ordered GaTe0.5Se0.5 (R3m, no. 160) by HSE06 => calculated direct gap Eg,dir 0.977 eV [lab value: GaTe0.5Se0.5 (alloy, monoclinic, C2/m): band gap = 1.8 eV (nanostructure, photoluminescence)]
Mg5ZnSe6 (R3, no. 146) by r2SCAN+D4 => volume 25 Å3/atom
B2NAs (P-6m2) by LDA => formation energy 0.6 eV per atom
β-cristobalite SiO2 (I-42d, no. 122), -0.5% biaxial strain in the (001) plane by PBE => lattice strain Δd/d0 of the (001) planes 0.198 %
WPtS2Se2 (Imm2) by PBE => formation energy -0.3 eV per atom
NaMn2InTe4 (I-42m) by PBE => orientationally averaged effective hole mass (harmonic average) 1.388 m0, maximum spin magnetic moment on a single atom 4.127 μB
GaAlN2 (Cm) by PBE0@PBE => calculated direct gap Eg,dir 4.567 eV
ordered CuIn0.5Ga0.5O2 (P-3m1, no. 164) by LDA => volume 12 Å3/atom
Cd2SeS (Pmn21), +0.5% biaxial strain in the (001) plane by PBE => longest Se–neighbour distance in the first coordination sphere 2.686 Å, lattice strain Δd/d0 of the (001) planes -0.704 %
GeSb2Se4 (R-3m, no. 166) by PBE (remark: doubtful: it includes the strain energy of another functional's geometry) => energy relative to the I-4m2 phase 132.1 meV atom⁻¹
Ca3CSe (Pm-3m, no. 221) by rSCAN => wavenumber of the lowest-lying optical phonon at the Brillouin zone centre (negative if imaginary) -49.17 cm-1
In2GaP2Bi (P3m1), -1% biaxial strain in the (0001) plane by r2SCAN => cell parameter a 4.232 Å, lattice constant c 10.52 Å, ρ_calc 5.802 g/cm3, nearest-neighbor distance averaged over all atoms 2.513 Å, minimum first-shell distance around In 2.566 Å, longest In–neighbour distance in the first coordination sphere 2.902 Å
NbWMo2 (Pm, no. 6), -2% biaxial strain in the (001) plane by PBEsol => longest Mo–neighbour distance in the first coordination sphere 2.815 Å, lattice strain Δd/d0 of the (001) planes 2.135 %
RuRh (C2, no. 5), at 8 GPa by AM05 => volume 13 Å3/atom
V4GeSn3 (P2/m) by PET-OMat-S (machine-learned potential) => bulk modulus B 83 GPa
HfO2 (P6422), at 4 GPa by PBE => volume 17 Å3/atom [lab value: HfO2 (P21/c) at ambient pressure: volume = 11.53 Å³/atom (diffraction)]